compound & symmetry & method & result & lab value \\
\hline
Sn2LaCa3 & #164 & PET-MAD-S 1.6 (machine-learned potential) & Hill-averaged shear modulus GH 25.89 GPa; Young's modulus (Voigt–Reuss–Hill average) 64.53 GPa; highest Γ-point phonon frequency of the simulation cell 208.6 cm⁻¹; Poisson's ratio (Voigt–Reuss–Hill average) 0.246; longitudinal sound speed in the polycrystalline material 4.135 km s⁻¹; transverse acoustic velocity vT in polycrystalline form 2.400 km s⁻¹ & - \\
Ga5AsSb4 & #82 & DFT-PBEsol & Hill-averaged shear modulus GH 32.28 GPa; Young's modulus (Voigt–Reuss–Hill average) 80.14 GPa; C11 88.38 GPa; C12 31.02 GPa; C13 36.09 GPa; C33 81.74 GPa & - \\
Zn5Se2Te3 & #160 & Stillinger-Weber (force field) & Hill-averaged shear modulus GH 28.08 GPa; Young's modulus (Voigt–Reuss–Hill average) 74.27 GPa; C11 122.1 GPa; C12 57.43 GPa; C13 44.03 GPa; C33 99.37 GPa & - \\
Ta2Nb2Mo2C3 & C2/m & PET-MAD-S 1.6 (machine-learned potential) & Hill-averaged shear modulus GH 100.1 GPa; Young's modulus (Voigt–Reuss–Hill average) 262.9 GPa & - \\
Pt3Pd3Si2Ge & #6 & PET-OMat-S (machine-learned potential) & Hill-averaged shear modulus GH 50.92 GPa; Young's modulus (Voigt–Reuss–Hill average) 139.7 GPa; highest Γ-point phonon frequency of the simulation cell 348.3 cm⁻¹; ΔH_mix relative to PdPtGe (P1) and PdPtSi (P1) -8.633 meV/atom; Poisson's ratio (Voigt–Reuss–Hill average) 0.372; longitudinal sound speed in the polycrystalline material 4.431 km s⁻¹ & - \\
TaMo3N4 & P-6m2 & PET-OMat-S (machine-learned potential) & Hill-averaged shear modulus GH 223.5 GPa; Young's modulus (Voigt–Reuss–Hill average) 554.6 GPa; C11 611.2 GPa; C12 226.4 GPa; C13 193.0 GPa; C33 771.6 GPa & - \\
Sn2CaBaO6 & #225 & rigid-ion Morse (force field) & Hill-averaged shear modulus GH 93.44 GPa; Young's modulus (Voigt–Reuss–Hill average) 233.6 GPa; highest Γ-point phonon frequency of the simulation cell 874.1 cm⁻¹; Poisson's ratio (Voigt–Reuss–Hill average) 0.250; longitudinal sound speed in the polycrystalline material 6.687 km s⁻¹; transverse acoustic velocity vT in polycrystalline form 3.860 km s⁻¹ & - \\
GaInPAs & #24 & DFT-PBE & Hill-averaged shear modulus GH 35.56 GPa; Young's modulus (Voigt–Reuss–Hill average) 89.20 GPa; ΔH_mix relative to In2PAs (P-4m2) and Ga2PAs (P-4m2) 9.253 meV/atom; Poisson's ratio (Voigt–Reuss–Hill average) 0.254; Vickers hardness HV from an empirical formula 5.370 GPa; longitudinal sound speed in the polycrystalline material 4.723 km s⁻¹ & - \\
AlYLa2O6 & #148 & MACE-MPA-0 (machine-learned potential) & Hill-averaged shear modulus GH 51.35 GPa; Young's modulus (Voigt–Reuss–Hill average) 137.9 GPa; C11 258.5 GPa; C12 113.3 GPa; C13 82.86 GPa; C33 248.5 GPa & - \\
Li3PSe4 & #121 & PET-OMAD-S+D3(BJ) (machine-learned potential) & Hill-averaged shear modulus GH 6.93 GPa; Young's modulus (Voigt–Reuss–Hill average) 19.45 GPa; C11 41.04 GPa; C12 30.89 GPa; C13 31.46 GPa; C33 33.73 GPa & - \\
Ga3As2Bi & #8 & PET-MAD-S 1.6 (machine-learned potential) & Hill-averaged shear modulus GH 34.86 GPa; Young's modulus (Voigt–Reuss–Hill average) 86.20 GPa; Poisson's ratio (Voigt–Reuss–Hill average) 0.236 & - \\
Ni7Pt & #12 & PET-OMat-S (machine-learned potential) & Hill-averaged shear modulus GH 91.17 GPa; Young's modulus (Voigt–Reuss–Hill average) 238.4 GPa & - \\
Ga5In2P7 & #44 & DFT-PBEsol & Hill-averaged shear modulus GH 45.41 GPa; Young's modulus (Voigt–Reuss–Hill average) 114.2 GPa; Poisson's ratio (Voigt–Reuss–Hill average) 0.257; Vickers hardness HV from an empirical formula 6.857 GPa & - \\
Hg4Te3S & #215 & Stillinger-Weber (force field) & Hill-averaged shear modulus GH 15.90 GPa; Young's modulus (Voigt–Reuss–Hill average) 42.90 GPa; highest Γ-point phonon frequency of the simulation cell 321.1 cm⁻¹; ΔH_mix relative to HgTe (F-43m) and HgS (F-43m) 15.33 meV/atom; Poisson's ratio (Voigt–Reuss–Hill average) 0.349; longitudinal sound speed in the polycrystalline material 2.916 km s⁻¹ & - \\
Sn2PbBaS4 & #12 & PET-OMat-S (machine-learned potential) & Hill-averaged shear modulus GH 23.27 GPa; Young's modulus (Voigt–Reuss–Hill average) 57.77 GPa; Poisson's ratio (Voigt–Reuss–Hill average) 0.241; longitudinal sound speed in the polycrystalline material 3.605 km s⁻¹; transverse acoustic velocity vT in polycrystalline form 2.106 km s⁻¹; Debye temperature (elastic) 228.7 K & - \\
In2Te5 & I4/m & PET-OMat-S (machine-learned potential) & Hill-averaged shear modulus GH 14.29 GPa; Young's modulus (Voigt–Reuss–Hill average) 32.53 GPa; C11 30.04 GPa; C12 -4.11 GPa; C13 11.68 GPa; C33 54.70 GPa & - \\
Sn2GeSi & #160 & PET-OMAD-S (machine-learned potential) & Hill-averaged shear modulus GH 27.39 GPa; Young's modulus (Voigt–Reuss–Hill average) 70.27 GPa; C11 95.42 GPa; C12 35.90 GPa; C13 30.21 GPa; C33 101.1 GPa & - \\
TiPtSi2 & Pmn21 & MACE-MPA-0 (machine-learned potential) & Hill-averaged shear modulus GH 24.56 GPa; Young's modulus (Voigt–Reuss–Hill average) 69.79 GPa & - \\
Al4ZnPd & #97 & PET-OMAD-S (machine-learned potential) & Hill-averaged shear modulus GH 30.04 GPa; Young's modulus (Voigt–Reuss–Hill average) 82.04 GPa; C11 142.8 GPa; C12 82.68 GPa; C13 74.05 GPa; C33 169.6 GPa & - \\
rhombohedral AlLaO3 & #167 & DFT-PBEsol & Hill-averaged shear modulus GH 65.35 GPa; Young's modulus (Voigt–Reuss–Hill average) 176.5 GPa; C11 305.4 GPa; C12 179.6 GPa; C13 97.09 GPa; C33 407.6 GPa & C11 = 337 GPa (Brillouin scattering and ultrasound), C12 = 151 GPa (Brillouin scattering and ultrasound), C13 = 93 GPa (Brillouin scattering and ultrasound), C33 = 411 GPa (Brillouin scattering and ultrasound) \\
Nb2TiC3 & Immm & PET-OMat-S (machine-learned potential) & Hill-averaged shear modulus GH 167.8 GPa; Young's modulus (Voigt–Reuss–Hill average) 419.1 GPa & - \\
Zn6SeS2Te3 & #157 & PET-MAD-S 1.6 (machine-learned potential) & Hill-averaged shear modulus GH 26.82 GPa; Young's modulus (Voigt–Reuss–Hill average) 69.44 GPa; highest Γ-point phonon frequency of the simulation cell 295.6 cm⁻¹; ΔH_mix relative to Zn2SeTe (P3m1) and Zn2STe (P3m1) -0.987 meV/atom & - \\
Co2RhRu2 & #160 & PET-OMat-S (machine-learned potential) & Hill-averaged shear modulus GH 135.0 GPa; Young's modulus (Voigt–Reuss–Hill average) 333.2 GPa; C11 424.1 GPa; C12 127.7 GPa; C13 87.53 GPa; C33 429.4 GPa & - \\
Al3Ga2InP6 & #8 & PET-OMat-S (machine-learned potential) & Hill-averaged shear modulus GH 44.01 GPa; Young's modulus (Voigt–Reuss–Hill average) 110.5 GPa; highest Γ-point phonon frequency of the simulation cell 418.7 cm⁻¹; ΔH_mix relative to GaAlP2 (R3m) and InAlP2 (R3m) -1.809 meV/atom; Poisson's ratio (Voigt–Reuss–Hill average) 0.256; Vickers hardness HV from an empirical formula 6.646 GPa & - \\